Computed values

compound	symmetry	system	measured	method	remark	result
LiCdPSe₄ (100) surface	I4̄	slab thickness = 6.2 Å	-	HSE	-	calculated band gap 3.08 eV
Ga8P2As3Sb3	Pm	neutral As-on-Ga antisite (site 6 of 8), 32-atom cell, from the pure elements	-	GGA-PBEsol	-	defect formation energy 1.65 eV
PbTe₂ (001) surface	Pnnm	slab thickness = 9.5 Å	-	HSE	-	calculated smallest direct gap 1.216 eV
In₃Al₃P₅As	P1	Pb substitutional on In (site 2 of 3), substitution level 1/6	-	r²SCAN	-	lattice constant a 4.046 Å; lattice constant b 7.071 Å; lattice constant c 10.74 Å; mean distance from the doped site to its 4 nearest neighbours 2.699 Å; change in volume per atom 1.499 %
HfPdSi	Pnma	-	a = 6.57, b = 3.874, c = 7.565 Å (diffraction, on the paper's own axes)	r²SCAN	-	lattice constant a 6.563 Å; lattice constant b 3.870 Å; lattice constant c 7.554 Å
Ti₄Nb₃	I4/mmm	-	-	MACE-MPA-0 (machine-learned potential)	doubtful: it relaxed to a cell whose proportions differ from the given one's by over 8%	bulk modulus 97 GPa
W₅Mo (101) surface	P4/mmm	slab thickness = 12.0 Å	-	r²SCAN	-	mean distance to the nearest neighbour 2.665 Å; distance between the film's outermost nuclei 10.61 Å; shortest distance between two atoms 2.582 Å
TiNi₄P₂ (001) surface	P4₂/mnm	slab thickness = 7.0 Å	-	r²SCAN+rVV10	-	work function 4.81 eV
BiSb₃Se₄Te₂	Cm	-	-	PET-MAD-S 1.6+D3(BJ) (machine-learned potential)	-	lowest optical phonon at the zone centre (negative if imaginary) 36.83 cm⁻¹
Ba2Al	P-62m	(10-10) surface, 22.7 Å film	-	GGA-PBEsol	-	calculated band gap 0.00 eV
GaAl₂BP₄ (112̄0) surface	P3m1	slab thickness = 3.7 Å	-	HSE03	-	ionization energy 5.61 eV
Bi₄O₇	P1̄	-	volume = 15.47 Å³/atom (diffraction)	MACE-MPA-0+D3(BJ) (machine-learned potential)	-	volume 15.6 Å³/atom
ScPdAg (110) surface	I4mm	slab thickness = 9.7 Å	-	vdW-DF-cx	doubtful: it includes the strain energy of another functional's geometry	surface energy 1.40 J/m2
Fe5Pt	R-3m	(11-20) surface, 3.9 Å film	-	GGA-PBEsol	not the ground state; doubtful	spin polarisation near the Fermi level -52.34 %
Pb5STe4	R-3m	(11-20) surface, 9.0 Å film	-	rSCAN	-	electron affinity 3.71 eV
Mg₂YSc₃Pd₆	I4mm	-	-	GGA-PBEsol	-	longitudinal speed of sound in a polycrystal 4.676 km/s; transverse speed of sound in a polycrystal 2.226 km/s; elastic Debye temperature 287.5 K
D019 Co3Pt	P63/mmc	neutral Co vacancy, 24-atom cell	-	GGA-PBEsol	-	density of states within about 0.4 eV of the Fermi level 0.934 states/eV per atom; spin polarisation near the Fermi level -50.02 %; net spin moment of the cell 31.85 μB; largest spin moment on one atom 1.851 μB
Co₂B₂O₅	P1̄	N substitutional on O (site 5 of 5), substitution level 1/20	-	GGA-PBEsol	doubtful: it relaxed to a cell whose proportions differ from the given one's by over 8%	net spin moment of the cell 23 μB; largest spin moment on one atom 2.542 μB
V	Im3̄m	substitutional Ge dopant, substitution level 1/32	-	BEEF-vdW	-	substitution energy -1.03 eV
HfSnPt2Se8	P2/m	Rh substituting for Pt (site 2 of 2), 1 in 4	-	r²SCAN+rVV10	-	substitution energy 0.00 eV
Y₃Co (100) surface	Pnma	slab thickness = 3.4 Å	-	r²SCAN	-	surface energy 1.18 J/m2
Sc₄Pt₂AgZn (112̄0) surface	R3̄m	slab thickness = 11.6 Å	-	AM05	-	density of states within about 0.2 eV of the Fermi level 0.743 states/eV per atom
MgTiAu4	P4/mmm	-	-	HSE12	-	calculated band gap 0.00 eV
In₃Al₃PAs₅	R3	neutral interstitial Al, 24-atom supercell	-	DFT-LDA	-	calculated widest gap near the Fermi level 0.344 eV; calculated gap between filled and empty levels 0.000 eV